DFT results

With fully quasi-harmonic phonons in HSE06 (with r2SCAN's k-mesh correction), we obtain for cubic ordered Hg0.25Cd0.75Te [P-43m] a directionally averaged coefficient of linear thermal expansion at room temperature from HSE06 within the full quasiharmonic approximation of 7.6 ppm/K.
Calculations on MgGaO(BO3) [Pnma] with r2SCAN+rVV10 yield a shear modulus μ of 83 GPa and a Young's modulus E of 214 GPa.
With r2SCAN meta-GGA, we obtain for a (116)-oriented tetragonal Ga3RhYGe surface [I4mm] a surface energy σ of 1.11 J m-2.
With r2SCAN meta-GGA, we obtain for a (131)-oriented orthorhombic PtLaSi2 surface [Cmcm] a surface energy σ of 1.26 J m-2.
Calculations on a (21-30)-oriented hexagonal InPd2Y surface [P6_3/mmc] with r2SCAN meta-GGA yield a surface energy σ of 1.33 J m-2.
With r2SCAN meta-GGA, we obtain for Ti2Pt [Fd-3m] a mass per unit volume of 9.57 g/cm3, an energy above the lowest-energy combination of other phases of 59 meV/atom, a cohesive energy (E_coh) of 5.75 eV per atom and a DOS at EF of 0.46 per eV per atom.
With r2SCAN+DMFT at 600 K with a fixed double counting, paramagnetic, with an assumed rate for phonons, we obtain for cubic Fe3Mo3C [Fd-3m] a dc resistivity ρ at T = 600 K (DMFT) of 78 μΩ cm.
With r2SCAN meta-GGA, we obtain for a (321)-oriented cubic Ni6La12Sb surface [Im-3] (non-spin-polarized) a surface energy σ of 0.84 J m-2.
With r2SCAN+rVV10, we obtain for rhombohedral SbSiTe3 [R-3] a mass per unit volume of 5.46 g/cm3, an energy above the lowest-energy combination of other phases of -25 meV/atom and a cohesive energy (E_coh) of 3.16 eV per atom.
Calculations on Sr2HfO4 [P42/ncm] with r2SCAN0 yield a net magnetization of 0.00 μB per atom.
With r2SCAN+rVV10, we obtain for orthorhombic RhPd2Te2 [Ibam] a ΔHf of -0.39 eV per atom.
With AMSET without the carriers' screening of phonons (r2SCAN's bands fitted to HSE06's, with spin-orbit coupling), we obtain for wurtz-stannite SnCdLi2S4 an electron mobility at 900 K (AMSET) of 19 cm²/(V s), an AMSET-calculated power factor (PF) at 900 K, maximised over electron concentration of 2.9 μW/(cm K²), an AMSET thermopower at n = 10¹⁹ cm⁻³ and T = 900 K of -281 μV/K, a maximum figure of merit zT under electron doping at 900 K using an assumed lattice thermal conductivity of 0.23, an electron mobility μe at 900 K along the second-highest-mobility axis (AMSET) of 17 cm²/(V s) and an electron POP scattering rate at 900 K (undoped crystal) of 254.2 per ps.
Calculations on tetragonal ordered MgTe0.8S0.2 [I-4] (temperature: 900, bands: hse06, doping: 20) with Boltzmann transport at a constant relaxation time (r2SCAN's bands fitted to HSE06's, with spin-orbit coupling) yield a S (n-type, 10²⁰ cm⁻³, 900 K, constant τ) of -171 μV/K, an electron m*_cond at n = 10²⁰ cm⁻³ and 900 K of 0.32 m_e, a complexity factor Nv*K* at an electron doping level of 10²⁰ cm⁻³ and T = 900 K of 2.2, a (S²σ)_max for electron doping (CRTA, τ = 10 fs, T = 900 K) of 32.2 μW/(cm K²), a doping-optimised n-type power factor along the most favourable axis at 900 K for a 10 fs scattering time of 36.3 μW/(cm K²) and a best-to-worst-axis S²σ ratio at 900 K, at the electron concentration that maximises the best-axis S²σ of 1.3.
With r2SCAN meta-GGA, we obtain for La2NiSi [Amm2] a logarithmic average phonon frequency ω_log in r2SCAN of 5.9 meV, a λL (clean limit, r2SCAN) of 154 nm, a coherence length ξ of the defect-free superconductor calculated with the r2SCAN functional of 9 nm, a r2SCAN superconducting gap anisotropy on the Fermi surface of 33 % and a r2SCAN-calculated λ × mean-squared phonon energy of 172 meV².
Calculations on monoclinic CoCaSi2 [P2_1/m] with r2SCAN meta-GGA yield a shear modulus μ of 69 GPa and a Young's modulus E of 171 GPa.
Calculations on BiInSe3 [P21/m] with r2SCAN+rVV10 yield a mass per unit volume of 6.68 g/cm3, an energy above the lowest-energy combination of other phases of 3 meV/atom and a cohesive energy (E_coh) of 3.21 eV per atom.
With r2SCAN meta-GGA, we obtain for a (310)-oriented monoclinic ordered ZnSnAs0.5P1.5 surface [C2] (remark: may be polar) a surface energy σ of 0.88 J m-2.
With r2SCAN meta-GGA, we obtain for Al2Si2O7 [C2/c] a shear modulus μ of 88 GPa and a Young's modulus E of 220 GPa.
Calculations on Sb3TeSe2 [P-3m1] with r2SCAN+rVV10 yield a shear modulus μ of 21 GPa and a Young's modulus E of 52 GPa.
With r2SCAN meta-GGA, we obtain for cubic ordered Ge0.125Si0.875 [P-43m] (gap: HSE06, wavelength: 589, thickness: 500) a calculated Kane energy EP of the lowest direct interband transition of 0.11 eV.
Calculations on monoclinic IrZnLa2O6 [P2_1/c] with r2SCAN meta-GGA (remark: the magnetic order is undecided) yield a largest local moment of 0.46 Bohr magnetons, a saturation magnetisation μ_0M_s of 0.09 T and a magnetic energy difference ΔE = E_other − EFM (lowest-energy other order) of 1 meV per magnetic atom. When IrZnLa2O6 (P21/c) is measured, the ordered moment is 0.87 μB (monoclinic double perovskite, for Ir, 1.8 K, neutron powder diffraction).
Calculations on the (10-12) surface of ZrNi3Ga2 [P63/mmc] with r2SCAN meta-GGA yield a surface energy σ of 1.94 J m-2.
Calculations on La2Zr3Si4 [P21/c] with r2SCAN meta-GGA yield a ΔHf of -0.86 eV per atom.
With HSE06 hybrid DFT, we obtain for 1T-PdSe2 [P-3m1] a calculated energy band gap of 0.00 eV. Experiment gives PdSe2 (orthorhombic, Pbca) a band gap of 0.4 eV (polycrystal, thermal gap, p-type).
Calculations on rhombohedral BaHfB2O6 [R-3c] with DFT (PBEsol) yield a K0 of 99 GPa.
Calculations on tetragonal Au2V3 [I4/mmm] with r2SCAN meta-GGA yield a volume of 15.2 A^3/atom.
With r2SCAN, from the optical spectrum, we obtain for orthorhombic Al8Sr3 [Immm] an intraband plasma energy ħω_p of 3.69 eV.
With r2SCAN+U, we obtain for trigonal CrCdIO6 [P312] a ΔHf of -1.25 eV per atom.
Calculations on tetragonal PtCaGe3 [I4mm] with r2SCAN meta-GGA yield a net magnetization of 0.00 μB per atom.
Calculations on triclinic CrZnF5 [P-1] with r2SCAN+U (remark: the magnetic order is undecided) yield a net magnetization of 0.43 μB per atom.
With r2SCAN meta-GGA, we obtain for Sr2CaSi2N2 [P21/m] a calculated energy band gap of 0.00 eV.
Calculations on monoclinic In2Y4O [P2_1/m] with HSE06 hybrid DFT yield a phonon MFP at 50% of cumulative κL at room temperature from the HSE06 Boltzmann transport equation of 24.9 nm and a four-phonon scattering rate normalized to the total rate for heat-carrying phonons at room temperature (BTE at the HSE06 level) of 6.7 %.